{"formula": "laihunite (Fe₃Si₂O₈)", "case": "(1 0 0) slab, O termination above FeSiO₂, from the bulk band edges", "xc": "hybrid DFT (HSE06)", "CBM depth below vacuum [eV]": 5.19}
{"formula": "α-quartz SiO2", "sg": "P3221", "case": "Al on Si's site next to interstitial Li", "xc": "hybrid DFT (HSE06)", "charge-state transition level (+/0) referenced to the VBM [eV]": 0.28, "charge-state transition level (+/0) under the CBM [eV]": 7.51}
{"formula": "RhOF", "sg": "Pmmn", "xc": "r²SCAN+rVV10", "minimum rhodium–fluorine bond distance d_min [Å]": 2.02, "minimum rhodium–oxygen bond distance d_min [Å]": 2.02}
{"formula": "Ba₁₁In₆O₃ (barium indium oxide)", "sg": "I4/mcm", "case": "neutral oxygen monovacancy (VO), 8e site (0.25, 0.25, 0.25), under O-rich conditions", "xc": "DFT (r2SCAN)", "unrelaxed defect formation energy [eV]": 6.45}
{"formula": "tetragonal scheelite BVO (1 1 2) surface", "case": "O termination above O, from the bulk band edges", "xc": "DFT (r2SCAN)", "ionization potential (IP) [eV]": 7.14}
{"formula": "tetragonal BaTiO3", "sg": "P4mm", "case": "Mo on Ti's site, in the growth that favours it most", "xc": "r²SCAN with HSE06 band edges", "remark": "further charges may be stable; By its imaginary polar vibration the perfect crystal would distort at 0 K, and these numbers are for the undistorted form", "formation energy at the VBM for charge state +2 [eV]": -5.09, "formation energy at the VBM for charge state +1 [eV]": -2.62, "formation energy at the VBM for charge state 0 [eV]": 0.15, "formation energy at the VBM for charge state -1 [eV]": 2.84}
{"formula": "As₁.₇₅Ni₀.₂₅Se₃", "sg": "P2₁/c", "case": "randomly substituted solid solution", "xc": "r²SCAN+rVV10", "volume [Å^3/atom]": 25.0}
{"formula": "ZnV₃O₈ (zinc vanadium oxide)", "sg": "P1", "case": "(1 1̄ 0) slab, O termination above O and Zn, from the bulk band edges", "xc": "DFT (r2SCAN)", "CBM depth below vacuum [eV]": 5.92}
{"formula": "CaAuSi (calcium gold silicide)", "sg": "Imm2", "case": "(1 0 1) slab, Ca termination above 2 Si", "xc": "DFT (r2SCAN)", "vacuum work function [eV]": 2.24}
{"formula": "AlCuGeS₄", "sg": "I4̄", "case": "chromium substituting for copper (CrCu)", "xc": "r²SCAN with HSE06 band edges", "remark": "further charges may be stable", "no. of unpaired e⁻ (charge +1)": 4, "no. of unpaired e⁻ (charge 0)": 5, "no. of unpaired e⁻ (charge -1)": 4}
{"formula": "intermetallic CaPtAl", "sg": "Pnma", "case": "dilute Zn impurity", "xc": "DFT (r2SCAN)", "remark": "it replaces Al; with a chemical potential of -0.78 eV for the replaced atom", "solution energy relative to the elemental solute [eV]": -0.24}
{"formula": "InAl₄Sb₅ (indium aluminum antimonide)", "sg": "Imm2", "case": "antisite aluminum on the indium sublattice (AlIn), at the chemical potential limit most favorable to the defect", "xc": "r²SCAN+rVV10 with HSE06 band edges", "formation energy ΔE_f with the Fermi level at the center of the bandgap [eV]": 0.00}
{"formula": "Bi2Se2S", "sg": "R3m", "case": "S vacancy", "xc": "r²SCAN+rVV10 with HSE06 band edges", "remark": "further charges may be stable", "zero-phonon line energy E_ZPL for capture of a hole by the defect with charge 0 [eV]": 0.79, "Franck-Condon shift d_FC for capture of a hole by a center of charge 0 [eV]": 0.34, "mean phonon energy E_ph for capture of a hole by the 0 charge state [meV]": 12, "S (Huang–Rhys, lower bound) for h⁺ capture at q = 0": 29.4, "classical hole capture barrier (q = 0) [eV]": 0.15, "emission peak energy for radiative hole capture in charge state 0 [eV]": 0.45}
{"formula": "Mg2Co3O8", "sg": "P-1", "case": "(010) surface, ending in O over O and Mg", "xc": "r²SCAN+U", "avg. surface energy γ_s [J/m2]": 1.25, "position of filled surface states above the valence band edge [eV]": 0.41, "directionally averaged mean tensile surface stress f [N/m]": 0.9}
{"formula": "Sn2P2O7", "sg": "C2/c", "xc": "r²SCAN+rVV10", "volume [Å^3/atom]": 14.8, "experiment": "Sn2P2O7 (P-1): volume = 15.19 Å³/atom (293 K, diffraction)"}
{"formula": "Na₈UO₆ (sodium uranium oxide)", "sg": "R3̄", "xc": "r²SCAN+rVV10", "volume [Å^3/atom]": 17.0}
{"formula": "rutile magnesium fluoride", "case": "copper interstitial defect (Cuᵢ)", "xc": "r²SCAN with HSE06 band edges", "emission FWHM at 300 K for electron capture in charge state +2 [eV]": 0.89}
{"formula": "monoclinic hafnia", "case": "Pdᵢ diffusion, 2+ charge state", "xc": "hybrid DFT (HSE06)", "2D migration barrier in the (1 0 0) plane [eV]": 3.81}
{"formula": "SrSiTeO6", "sg": "P312", "case": "(0001) surface, ending in half a plane of Sr over 3 O, from the bulk band edges", "xc": "DFT (r2SCAN)", "ionization potential (IP) [eV]": 4.39}
{"formula": "delafossite cuprous ferrite (011̄2) surface", "case": "O termination above CuFe, from the bulk band edges", "xc": "hybrid DFT (HSE06)", "ionization potential (IP) [eV]": 5.66}
{"formula": "AgZn₂AlS₄ (silver zinc aluminum sulfide)", "sg": "I4̄2m", "case": "fluorine substituting for sulfur (FS), at the chemical potential limit most favorable to the defect", "xc": "r²SCAN with HSE06 band edges", "remark": "further charges may be stable", "formation energy at the VBM for charge state +1 [eV]": 0.28, "formation energy at the VBM for charge state -1 [eV]": 4.99}
{"formula": "Mg₆SeS₅ (1 1 1) surface", "sg": "C2/m", "case": "Mg₂S₂ termination above Mg₂SeS", "xc": "DFT (r2SCAN)", "outward relaxation of surface Mg atoms relative to the slab center [Å]": -0.23, "outward relaxation of surface S atoms relative to the slab center [Å]": 0.04}
{"formula": "1T-hafnium diselenide", "case": "tantalum substituting for hafnium (TaHf)", "xc": "r²SCAN+rVV10 with HSE06 band edges", "charge-state transition level (+/0) referenced to the VBM [eV]": 0.78, "charge-state transition level (+/0) under the CBM [eV]": 0.38, "charge-state transition level (0/-) referenced to the VBM [eV]": 1.06, "charge-state transition level (0/-) under the CBM [eV]": 0.10}
{"formula": "pyrochlore La2Hf2O7", "sg": "Fd-3m", "case": "Zr on La's site", "xc": "hybrid DFT (HSE06)", "charge-state transition level (+/0) referenced to the VBM [eV]": 5.02, "charge-state transition level (+/0) under the CBM [eV]": 0.96, "charge-state transition level (2-/3-) referenced to the VBM [eV]": 5.50, "charge-state transition level (2-/3-) under the CBM [eV]": 0.48}